Computed values

When the SrAg2GeSi(100) surface (I4mm, tetragonal) (film thickness 8.7 Å) is calculated with HSE06 (remark: doubtful: it includes the strain energy of another functional's geometry), the surface energy is 0.94 J m⁻².
When the Fe2P2O7(010) surface (C2/m, monoclinic) (film thickness 11.9 Å) is calculated with GGA-PBEsol (remark: doubtful: the cells may differ in a second way, such as a distortion that only some of them made, so their differences needn't come from the stated change), the E_vac − E_CBM is 4.57 eV.
When bismuth on the selenium site in stannite-type Cu2ZnSnSe4 (1-in-16 replacement) is calculated with r²SCAN (remark: doubtful), the energy of substitution is 1.80 eV.
When FePSe (P21/c, monoclinic) is calculated with HSE06, the mean bond length at the P site for 4-fold coordination is 2.301 Å.
When the (010) surface of LiCrGe2O6 (C2/c) (8.5 Å film) is calculated with r²SCAN, the surface energy is 1.90 J m⁻².
When the U2Ni3Al(10-10) surface (P63/mmc, hexagonal) (film thickness 8.9 Å) is calculated with GGA-PBEsol, the computed band gap is 0.00 eV.
When Tl2ZrSe3 (P21/m, monoclinic) is calculated with HSE06, the mean atomic volume is 29.3 Å^3/atom.
We ran GGA-PBEsol on TiAuAl (F-43m) and found that its computed widest band gap in the vicinity of the Fermi level is 0.727 eV and its computed HOMO-LUMO energy gap ΔE_HL is 0.727 eV.
We ran GGA-PBEsol on W2CoNi (C2/m, monoclinic) and found that its a-axis lattice constant is 8.690 Å, its lattice parameter b is 2.769 Å, its lattice parameter c is 4.493 Å, its density is 15.24 g cm⁻³, its mean nearest-neighbor separation is 2.617 Å and its interaxial angle β in the conventional cell is 102.0 °.
We ran r2SCAN+rVV10 on chromium on the niobium site (site 1 of 2) in NbS3-I (1-in-8 replacement) and found that its computed widest band gap in the vicinity of the Fermi level is 0.568 eV and its computed HOMO-LUMO energy gap ΔE_HL is 0.568 eV. Experiment gives undoped NbS3 (P-1) a band gap of 1.0 eV (photoconduction edge).
When the NiGe4(001) surface (P4/nbm, tetragonal) (film thickness 10.4 Å) is calculated with HSE06, the WF is 4.55 eV.
When Fe substituting for V in V2GaC (P63/mmc) (1 in 16) is calculated with GGA-PBEsol, the electronic DOS in a window of about ±0.4 eV centered on the Fermi energy is 0.602 states/eV per atom, the spin polarization near E_F is -0.44 % and the largest local magnetic moment (spin contribution) is 0.933 μ_B.